DFT results

Formula & Symmetry & System & Theory & Remark & Cell volume per atom [Å3/atom] & measured \\
\hline
Ru$_{2}$CoNi$_{2}$Al$_{3}$ & R3m & - & r²SCAN & - & 12.4 & - \\
Hf$_{4}$Nb$_{4}$Mo & I4/mmm & uniaxially strained by +2.4% along [100] & PBEsol & - & 19.0 & - \\
NbRu$_{2}$Ni & P4/mmm & biaxially strained by -2.4% in the (100) plane & PBEsol & - & 13.1 & - \\
Ba$_{2}$SrFeO$_{6}$ & Fm-3m & - & MS-PBEl & - & 15.3 & - \\
SrNi2SiGe & I4mm & - & r²SCAN & - & 17.3 & - \\
LiICl$_{2}$ & P6$_{3}$/mmc & - & LDA & - & 25.0 & - \\
AgAlO2 & P63/mmc & - & PBEsol & - & 11.0 & volume = 11.09 Å³/atom (diffraction) \\
RbCdInI$_{4}$Br$_{2}$ & C2 & biaxially strained by +0.75% in the (001) plane & vdW-DF2 & doubtful: it relaxed to a cell whose proportions differ from the given one's by over 8% & 44.9 & - \\